DFT results

| Compound | Symmetry | System | Functional | Remark | Result | measured |
|---|---|---|---|---|---|---|
| trigonal Zr₂Pt₃S₃Se₇ | P3m1 | - | HSE06+D3(BJ) | doubtful: the smearing may have much effect on the result | theoretical direct band gap 0.957 eV | - |
| tetragonal Nb₂Co₂GaAs | I4̄2d | lattice fixed to that of Nb₂Co₂GaSb | PBEsol | - | theoretical direct band gap 0.719 eV | - |
| C6H6Se6 | P21/c | - | r²SCAN+SOC | - | theoretical direct band gap 2.202 eV | - |
| Zr2SnS6 | P-3m1 | -3.6% biaxial strain in the (0001) plane | CAM-B3LYP | - | theoretical direct band gap 4.935 eV | - |
| monoclinic GeIn₂S₄ | C2/m | - | r²SCAN0 | - | theoretical direct band gap 2.526 eV | - |
| orthorhombic LaTaN₂O | Fmmm | initial structure: C2/m | HSEsol | - | theoretical direct band gap 1.589 eV; optical transition energy (median) 5.335 eV | LaTaN2O (alloy, Imma): band gap = 2.0 eV (optical measurement) |
| trigonal GaSF | P3m1 | under 1 GPa pressure | DD-r²SCANH | - | theoretical direct band gap 5.720 eV | - |
| triclinic Ba₄SnGe₃O₁₂ | P1 | +1% (001) biaxial strain | TASK | - | theoretical direct band gap 4.721 eV | - |
| C6H6N4O2 | P-1 | -2% biaxial strain in the (100) plane | rVV10 | - | theoretical direct band gap 2.402 eV | - |
| trigonal ScCsSe₂O₈ | P3̄m1 | - | HSE06 | - | theoretical direct band gap 5.989 eV | - |
| triclinic C₁₀H₁₄MgN₄O₈ | P1̄ | - | CAM-B3LYP | - | theoretical direct band gap 8.079 eV | - |
| massicot (lead(II) oxide) | - | under 1 GPa pressure | rev-vdW-DF2 | - | theoretical direct band gap 2.099 eV | PbO (P4/nmm) at ambient pressure: smallest direct gap = 2.84 eV (300 K, optical absorption) |
| ZrTe2O6 | P-3m1 | - | GW (G0W0@r²SCAN) | - | theoretical direct band gap 5.435 eV | - |
| rhombohedral ScInS₂ | R3m | under 2 GPa pressure | M06-SX | - | theoretical direct band gap 2.321 eV | - |
| ramsdellite TiO2 | Pnma | +2.4% uniaxial strain along [001], other dimensions held | SCAN0 | - | theoretical direct band gap 5.305 eV | unstrained TiO2 (anatase, I41/amd): smallest direct gap = 3.5 eV |
| monoclinic Ca₃Bi₃As₂PS₃ | Cm | - | r²SCAN+D3(BJ) | - | theoretical direct band gap 1.313 eV | - |
| Ti2SnPtS8 | P2/m | on the lattice of Ti2SnPtSe8 | r²SCAN+D3(BJ) | doubtful: the gap is so narrow that the bands may be crossed or inverted | theoretical direct band gap 0.491 eV | - |
| rhombohedral AuVF₆ | R3̄ | ε_[0001] = +3%, uniaxial | AM05 | - | theoretical direct band gap 1.086 eV | - |
| HfSn₂Se₆ | - | 2D form, lattice fixed to that of HfSn₂S₆ | HSE06 | - | theoretical direct band gap 1.628 eV | - |
| Ca3MgW4O16 | C2 | - | PBEsol | - | theoretical direct band gap 3.430 eV | - |
| rhombohedral CsBiCl₆ | R3̄m | lattice fixed to that of CsSbCl₆ | PBE0 | - | theoretical direct band gap 2.660 eV | - |
| orthorhombic Ca₄N₂Se | Cmcm | - | r2SCAN | - | theoretical direct band gap 1.384 eV | - |
| monoclinic Pb₄Cd₂TeSSe₄ | C2 | - | M06-SX | - | theoretical direct band gap 1.286 eV | - |
| VS2 | Pa-3 | spins tetrahedral | HSE06 | - | theoretical direct band gap 1.944 eV; maximum spin magnetic moment on a single atom 2.453 μB; E − E(FM start) 82.64 meV per V atom | - |